{"compound": "WCl6", "space_group": "R-3", "experiment": "volume 25.50 Å³/atom (diffraction)", "method": "RPBE", "remark": "it relaxed far from the starting structure", "volume [Å^3/atom]": 44.8}
{"compound": "wurtzite GaN", "system": "based on the r2SCAN crystal structure", "experiment": "bulk modulus 187 GPa (wurtzite, bulk material, high-pressure X-ray diffraction)", "method": "RPA", "bulk elastic modulus [GPa]": 196}
{"compound": "scheelite-type PbWO4", "space_group": "I41/a", "method": "r2SCAN", "aggregate shear modulus [GPa]": 26.7, "isotropic Young's modulus [GPa]": 71.6, "polycrystalline Poisson's ratio ν": 0.342, "stiffness matrix element C11 [GPa]": 114, "stiffness matrix element C12 [GPa]": 70.2, "stiffness matrix element C13 [GPa]": 53.9}
{"compound": "perovskite RbCoF3", "experiment": "highest zone-centre phonon 372.6 cm⁻¹ (infrared reflectivity fit)", "method": "BEEF-vdW", "remark": "without LO-TO splitting", "highest-frequency Γ mode without LO–TO splitting [1/cm]": 301}
{"compound": "zinc-blende BeTe", "experiment": "electronic permittivity 7 (zinc blende, 298 K, infrared reflection)", "method": "r2SCAN", "electronic part of the relative permittivity (εel)": 6.82}
{"compound": "rock-salt TiC", "space_group": "Fm-3m", "experiment": "formation enthalpy -185 kJ/mol (NaCl type, 298 K)", "method": "rev-vdW-DF2", "formation energy [eV atom⁻¹]": -0.94}
{"compound": "α-WB", "experiment": "formation enthalpy -63 kJ/mol (α, tetragonal Bg α-MoB-type, 298 K)", "method": "HSE06, corrected for spin-orbit coupling", "formation energy [eV atom⁻¹]": -0.37}
{"compound": "phenakite (Be2SiO4)", "experiment": "band gap 8.5 eV (single crystal, 300 K, estimate from VUV reflection and luminescence excitation spectra)", "method": "r²SCAN0", "calculated band gap [eV]": 9.16}
{"compound": "α-MnMoO4", "experiment": "a = 10.469, b = 9.516, c = 7.143 Å (single crystal, single-crystal X-ray diffraction, on the paper's own axes)", "method": "r²SCAN+U", "unit-cell parameter a [Å]": 10.531, "unit-cell edge length b [Å]": 9.528, "cell parameter along the c axis [Å]": 7.174, "β [degrees]": 106.48}
{"compound": "CsCeCdSe3", "space_group": "Cmcm", "method": "BEEF-vdW", "remark": "in its own antiferromagnetic order", "total magnetic moment per atom [μB per atom]": 0.00}
{"compound": "Sc3CrO6", "space_group": "R-3", "method": "LDA", "remark": "the highest polar mode's", "zone-center TO phonon frequency [1/cm]": 633}
{"compound": "chalcopyrite AgGaSe2", "space_group": "I-42d", "experiment": "formation enthalpy -239.4 kJ/mol (298 K, EMF)", "method": "HSE06", "formation energy [eV atom⁻¹]": -0.58}